Simulation summary

Si3GeS8 in I-42m by revPBE0 → calculated bandgap 3.2 eV
RuTiTaO$_6$ in P4$_2$nm, biaxially strained by -1% in the (001) plane by PBEsol+DMFT → calculated bandgap 0.5 eV
GeSi$_7$ in Cm, biaxially strained by +1.6% in the (010) plane by DFT-r2SCAN → calculated bandgap 0.6 eV
Mo$_2$S$_3$Se in R3m by Hartree-Fock → calculated bandgap 4.4 eV; vs expt.: Mo2S3Se (alloy, P63/mmc): optical gap 1.79 eV (1 layer, photoluminescence)
C18H4Cl4As4S4 in P-1, at 1 GPa by PBEsol+D3(BJ) → calculated bandgap 0.8 eV
C10H10FeN4O10 in P-1, at 1.5 GPa by DFT-HSE06 → calculated bandgap 2.3 eV
Ti3TaTl2C2 in P3m1 by DFT-PBEsol → calculated bandgap 0.0 eV
Cu$_4$Al$_2$InBS$_8$ in C2 by DD-r2SCANH → calculated bandgap 2.8 eV
TiSOCl$_6$ in P$\bar{1}$, biaxially strained by -3% in the (001) plane by HSEsol → calculated bandgap 3.5 eV
HfTiSSe$_2$Te in Pm, under +6.75% shear between [001] and [010] by HSE06+D3(BJ) (remark: doubtful: the cells may differ in a second way, such as a distortion that only some of them made, so their differences needn't come from the stated change) → calculated bandgap 0.3 eV
La$_2$InO$_2$ in I4/mmm by HSEsol → calculated bandgap 0.0 eV
Y$_2$Re$_2$CSi$_2$ in C2/m by DFT-r2SCAN → calculated bandgap 0.0 eV
Fe3PtSi4 in R3 by DFT-HSE06 → calculated bandgap 0.0 eV
Ti$_3$Rh$_6$Fe$_2$Ir in C2/m by DFT-HSE06 (remark: doubtful: the cell isn't fully relaxed) → calculated bandgap 0.0 eV
Pb$_2$CdZnSe$_4$ in Pm, under 2 GPa by DSH → calculated bandgap 1.8 eV
Be$_2$F$_3$I in Cm, +1.5% [010] uniaxial strain, lateral dimensions fixed by rev-vdW-DF2 → calculated bandgap 4.6 eV
Ti$_2$Se$_3$Te in P$\bar{6}$m2, +2.4% uniaxial deformation along [0001] by HSE06+D3(BJ) → calculated bandgap 0.0 eV
TiMo$_{15}$ in Pm$\bar{3}$m by DFT-HSE06 → calculated bandgap 0.0 eV
MoRu$_4$Cu in I422, lattice parameters set to MoCo$_4$Cu values by DFT-HSE06 → calculated bandgap 0.0 eV
TiNiAl6 in C2, -2.4% uniaxial strain along [100] by WC → calculated bandgap 0.0 eV
InGaP2 in P3m1, -0.75% biaxial strain in the (0001) plane by DFT-PBEsol → calculated bandgap 0.6 eV; vs expt.: unstrained In0.5Ga0.5P (alloy): band gap 1.99 eV (13 K, direct)
SeS in P1, at 3 GPa by HSE06+D3 → calculated bandgap 2.0 eV
SiN2 in Pa-3, -2.4% uniaxial strain along [001] by DFT-HSE06 → calculated bandgap 7.0 eV
TaPdHg$_2$ in P4/mmm by TPSS → calculated bandgap 0.0 eV